Bi4CdSe7 (P-3m1); r²SCAN+rVV10; modulus of rigidity (G) 20 GPa; Young's modulus 52 GPa
Ce2NiRu3Si4 (P-4m2); r²SCAN; modulus of rigidity (G) 79 GPa; Young's modulus 198 GPa
Fe$_3$Si (Fm-3m); r²SCAN; modulus of rigidity (G) 49 GPa; Young's modulus 136 GPa; vs expt.: shear modulus = 88 GPa (experimental value quoted from Rausch and Kayser), Young's modulus = 200 GPa (polycrystal, 293 K, flexural resonance)
ordered Mg$_{0.75}$Hg$_{0.25}$Se (P-43m); r²SCAN+rVV10; modulus of rigidity (G) 16 GPa; Young's modulus 43 GPa
Tl$_4$MgI$_6$ (Im-3m); r²SCAN+rVV10; modulus of rigidity (G) 8 GPa; Young's modulus 20 GPa
Sr$_2$FeAlO$_6$ (Fm-3m); r²SCAN+U; modulus of rigidity (G) 113 GPa; Young's modulus 276 GPa
Y$_4$Ti$_3$O$_{12}$ (P-1); r²SCAN; modulus of rigidity (G) 87 GPa; Young's modulus 225 GPa
Ag$_5$Ga (C2/m); r²SCAN; modulus of rigidity (G) 21 GPa; Young's modulus 58 GPa
CaTh$_4$As$_5$ (Immm); r²SCAN; modulus of rigidity (G) 50 GPa; Young's modulus 128 GPa
Ag$_2$HgSiTe$_3$Se (Cm); r²SCAN+rVV10; modulus of rigidity (G) 11 GPa; Young's modulus 31 GPa
BiInSe3 (P21/m); r²SCAN+rVV10; modulus of rigidity (G) 20 GPa; Young's modulus 52 GPa
Mg2Zn3Al (R-3m); r²SCAN; modulus of rigidity (G) 28 GPa; Young's modulus 74 GPa
Ag$_2$Cu$_2$TiS$_4$ (I-42m); r²SCAN+rVV10; modulus of rigidity (G) 21 GPa; Young's modulus 57 GPa
CaGaGe (P63/mmc); r²SCAN; modulus of rigidity (G) 39 GPa; Young's modulus 94 GPa
LaNi$_4$Zn$_8$ (I4/mmm); r²SCAN; modulus of rigidity (G) 37 GPa; Young's modulus 99 GPa
CuPS (Pnma); r²SCAN+rVV10; modulus of rigidity (G) 44 GPa; Young's modulus 115 GPa
V$_2$Mn$_3$Al (Cmmm); r²SCAN; modulus of rigidity (G) 85 GPa; Young's modulus 200 GPa
NaAl$_5$Ti$_2$O$_{12}$ (Pbam); r²SCAN; modulus of rigidity (G) 99 GPa; Young's modulus 250 GPa
CaNi$_2$Al (Pmma); r²SCAN; modulus of rigidity (G) 37 GPa; Young's modulus 95 GPa
LiLaTe$_2$ (R-3m); r²SCAN; modulus of rigidity (G) 15 GPa; Young's modulus 39 GPa
B1 CdO; r²SCAN; modulus of rigidity (G) 53 GPa; Young's modulus 143 GPa
MgNi$_4$O$_8$ (Imm2); r²SCAN+U; modulus of rigidity (G) 59 GPa; Young's modulus 157 GPa
fluorite-type PtGa2 (Fm-3m); r²SCAN; modulus of rigidity (G) 24 GPa; Young's modulus 69 GPa
Cd$_2$Zn$_2$SeS$_3$ (C2); r²SCAN+rVV10; modulus of rigidity (G) 23 GPa; Young's modulus 63 GPa